Calculated properties

| crystal | space group | system | measured | method | remark | result |
|---|---|---|---|---|---|---|
| NbS$_{4}$W | P$\bar{6}$m2 | +0.8% biaxial strain parallel to (0001) | - | rev-vdW-DF2 | - | D(E) averaged from about 0.2 eV below to about 0.2 eV above E$_{F}$ 0.445 states/eV per atom; E(ε) − E(0) 1.827 meV/atom; mean biaxial stress (tension positive) 2.064 GPa |
| CGe$_{2}$Si$_{2}$Ta | P3m1 | - | - | r²SCAN | - | D(E) averaged from about 0.2 eV below to about 0.2 eV above E$_{F}$ 0.454 states/eV per atom |
| AgTe | F$\bar{4}$3m | in the AgSe lattice | - | PBEsol | - | D(E) averaged from about 0.2 eV below to about 0.2 eV above E$_{F}$ 0.615 states/eV per atom; average v$_{F}$ 7.577 10⁵ m/s; c$_{11}$ 106.4 GPa; c$_{12}$ 129.7 GPa; c$_{44}$ -19.76 GPa |
| Ag (metallic silver) | R$\bar{3}$m | -1.5% axial strain in the [1$\bar{1}$00] direction | - | r²SCAN | - | D(E) averaged from about 0.2 eV below to about 0.2 eV above E$_{F}$ 0.264 states/eV per atom; average v$_{F}$ 14.02 10⁵ m/s; uniaxial stress (tension positive) -1.378 GPa |
| Hf$_{2}$N (dihafnium nitride) | P4$_{2}$/mnm | +2.4% biaxial strain parallel to (110) | - | PW91 | - | D(E) averaged from about 0.2 eV below to about 0.2 eV above E$_{F}$ 0.434 states/eV per atom |
| A15 Nb$_{3}$Pb | - | - | - | PW91 | - | D(E) averaged from about 0.2 eV below to about 0.2 eV above E$_{F}$ 1.367 states/eV per atom |
| MnNiCo2 | P4mm | - | - | PBE | - | D(E) averaged from about 0.2 eV below to about 0.2 eV above E$_{F}$ 1.401 states/eV per atom; spin polarisation near the Fermi level -3.76 %; largest atomic spin magnetic moment 1.754 Bohr magnetons |
| BrSbSi | P3m1 | in the SiSbI lattice | - | r2SCAN+rVV10 | doubtful | D(E) averaged from about 0.2 eV below to about 0.2 eV above E$_{F}$ 0.194 states/eV per atom |
| ordered Hf$_{0.25}$Zr$_{0.25}$Ti$_{0.5}$Si | Pm | -1.5% axial strain in the [010] direction | - | PBEsol | doubtful: the k-mesh, or the interpolation on it, may be too coarse | D(E) averaged from about 0.2 eV below to about 0.2 eV above E$_{F}$ 0.311 states/eV per atom |
| B2 RuAl | Pm-3m | - | - | LDA | - | D(E) averaged from about 0.2 eV below to about 0.2 eV above E$_{F}$ 0.757 states/eV per atom; average v$_{F}$ 5.791 10⁵ m/s |
| RhO2 | I41/amd | - | - | BLYP | - | D(E) averaged from about 0.2 eV below to about 0.2 eV above E$_{F}$ 0.835 states/eV per atom; relative energy (rutile phase = 0) 172.3 meV/atom |
| CoNi | Pm-3m | - | CoNi (alloy, Fm-3m): ordered moment = 1.8 μB (for Co, neutron diffuse scattering) | PBEsol | - | D(E) averaged from about 0.2 eV below to about 0.2 eV above E$_{F}$ 1.786 states/eV per atom; average v$_{F}$ 2.193 10⁵ m/s; spin polarisation near the Fermi level -79.67 %; largest atomic spin magnetic moment 1.656 Bohr magnetons |
| ordered Sn$_{0.5}$Ge$_{0.5}$Pb$_{2}$ | P3m1 | - | - | PBE | - | D(E) averaged from about 0.2 eV below to about 0.2 eV above E$_{F}$ 0.220 states/eV per atom |
| MoPtS$_{4}$ | P$\bar{3}$m1 | - | - | GFN1-xTB (tight binding) | doubtful: it relaxed to a cell whose proportions differ from the given one's by over 8% | D(E) averaged from about 0.2 eV below to about 0.2 eV above E$_{F}$ 0.372 states/eV per atom; G$_{VRH}$ 8.89 GPa; VRH-averaged elastic modulus E 25.16 GPa; c$_{11}$ 87.78 GPa; c$_{12}$ 33.06 GPa; c$_{13}$ 30.74 GPa |
| Ag$_{3}$Sb | P$\bar{6}$m2 | -2% biaxial strain parallel to (0001) | - | PBEsol | doubtful | D(E) averaged from about 0.2 eV below to about 0.2 eV above E$_{F}$ 0.319 states/eV per atom; average v$_{F}$ 10.29 10⁵ m/s |
| In$_{4}$N$_{2}$PSb | Cm | +1% biaxial strain parallel to (001) | - | LDA | - | D(E) averaged from about 0.2 eV below to about 0.2 eV above E$_{F}$ 0.219 states/eV per atom; E(ε) − E(0) 1.125 meV/atom; mean biaxial stress (tension positive) 0.899 GPa |